Simulation summary

At the PBEsol+SOC level, tetragonal TaPd in P4/nmm, tetragonal (biaxial ε∥ = -3%, (001) plane) (remark: doubtful) shows a mean Fermi velocity ⟨vF⟩ of 4.160 10⁵ m/s. According to evGW0@r2SCAN, monoclinic In2GaAlSb4 in Cm, monoclinic has a theoretical electronic band gap of 0.71 eV. According to PET-OMat-S (machine-learned potential), monoclinic Al4N3As in Cm, monoclinic has a cell volume per atom of 13.3 A^3/atom. According to BEEF-vdW, triclinic MgBeCu2F8 in P-1, triclinic has a magnetization M of 0.17 μB/atom. According to OFR2, cubic SrCaGe in F-43m, cubic has a conduction-band effective mass of 0.49 m_e. At the rev-vdW-DF2 level, Rh5Sb3 in Cmmm (remark: doubtful: it includes the strain energy of another functional's geometry) shows a ΔEf of -0.21 eV atom⁻¹. At the GGA-PBEsol level, orthorhombic Hf2B3C in Imm2, orthorhombic (remark: without LO-TO splitting) shows a highest phonon wavenumber at q = 0 (without LO–TO splitting) of 853 cm-1. At the MVS level, monoclinic ordered NbS1.25Se0.75 in Cm, monoclinic (cell parameters taken from Mo4S5Se3) shows a theoretical electronic band gap of 0.00 eV. According to r²SCAN, orthorhombic Ga3BP3Sb in Amm2, orthorhombic (remark: without LO-TO splitting) has a highest phonon wavenumber at q = 0 (without LO–TO splitting) of 606 cm-1. At the PET-MAD-S 1.6 (machine-learned potential) level, CrB-type TaB shows a cell volume per atom of 11.2 A^3/atom. As measured, TaB (Cmcm) has a volume of 11.21 Å³/atom (diffraction). According to r2SCAN-L, tetragonal MgLa2GaN in P4/mmm, tetragonal has an average DOS within approximately ±0.2 eV of the Fermi level of 0.352 states/eV per atom. According to r²SCAN, monoclinic ordered Ba0.2Ca0.8O in C2/m, monoclinic has a cell volume per atom of 15.3 A^3/atom.